compound  space group  system  observed  theory  remark  result
NaLiTaNbO6  R3, rhombohedral  -  -  PBEsol  -  orientationally averaged effective hole mass (harmonic average) 2.658 m₀
sodium silver chloride (Na3Ag2Cl5)  Immm, orthorhombic  neutral missing Na atom (VNa) (site 1 of 2), 30-atom cell  -  PBEsol  -  mean outward NN displacement Δr around the defect 0.110 Å; maximum host-atom displacement Δr_max 0.218 Å
Li8Cd4SnPd3 intermetallic  Pm-3m, cubic  -  -  LAK  doubtful: it includes the strain energy of another functional's geometry  energy relative to the composition-weighted average of Li2CdPd and Li2CdSn in their Fm-3m forms 15.88 meV/atom
FePt2Ni intermetallic  P4/mmm, tetragonal  (110) surface, 5.8 Å film  -  PBE  -  average DOS within approximately ±0.2 eV of the Fermi level 1.378 states/eV per atom; spin polarization near the Fermi level -51.46 %; max. atomic spin moment ms 3.198 μB
cadmium oxide (CdO)  F-43m, cubic  neutral missing Cd atom (VCd), 32-atom cell  -  r²SCAN  -  total magnetization of the cell 2 μB; max. atomic spin moment ms 0.292 μB
PdS2  Pbca  Au substituting for Pd, 1 in 8  -  r2SCAN+D3(BJ)  doubtful: it includes the strain energy of another functional's geometry  ΔE_sub 1.40 eV
Sn4S5Se3  R3m, rhombohedral  Ga replacing Sn (GaSn) (next to 4 S and 2 Se), 12.5% Ga  undoped SnS1.25Se0.75 (alloy, P-3m1): optical gap 1.71 eV (300 K, piezoreflectance)  PBEsol+D3(BJ)  doubtful: the moment doesn't fit the electron count, so bands are partly filled on this k-mesh  calculated max. energy gap near EF 0.261 eV; calculated energy gap between occupied and unoccupied states 0.000 eV
lithium silver germanide (LiAg2Ge)  Fm-3m, cubic  -  -  LDA  doubtful: it includes the strain energy of another functional's geometry  E_f -0.17 eV/atom